TaRu [#10] by PBE -> volume 16 Å³/atom; vs experiment: TaRu (P4/mmm): volume 15.37 Å³/atom (diffraction)
YCuSe2 [P2/m] by HSE06 -> volume 23 Å³/atom
NaMgP [#194] by HSE06 -> volume 21 Å³/atom
Ba$_2$CdPb [#225] by r2SCAN -> volume 39 Å³/atom
AgAlSiS$_4$ [#82] by PBE -> volume 22 Å³/atom
Fe$_3$Cl$_8$ [#1] by r2SCAN -> volume 24 Å³/atom
K$_3$Pb$_{13}$ [#202] by r2SCAN -> volume 39 Å³/atom
Ti3Pd5 [P4/mmm] by r2SCAN -> volume 15 Å³/atom
BeAl2O4 [Fd-3m] by r2SCAN -> volume 8 Å³/atom; vs experiment: BeAl2O4 (Pnma): volume 8.12 Å³/atom (298 K, diffraction)
barium tetrafluoroborate (Ba(BF$_4$)$_2$) [#89] by r2SCAN -> volume 15 Å³/atom; vs experiment: Ba(BF4)2 (C2/m): volume 12.61 Å³/atom (200 K, diffraction)
K3GdF6 [P21/c] by r2SCAN -> volume 19 Å³/atom
Tl$_2$SnSb$_2$Te$_6$ [#147] by r²SCAN+rVV10 -> volume 36 Å³/atom
copper germanium selenide (Cu$_2$GeSe$_3$) [#9], NSP calculation by r2SCAN -> volume 22 Å³/atom; vs experiment: Cu2GeSe3 (Cc): volume 21.48 Å³/atom (293 K, diffraction)
V2Fe4ZnGe [P4/mmm] by r2SCAN -> volume 12 Å³/atom
Cs2MnI4 [I-42m] by r²SCAN+U+rVV10 -> volume 46 Å³/atom
K$_2$BaSnS$_4$ [#121] by r²SCAN+rVV10 -> volume 31 Å³/atom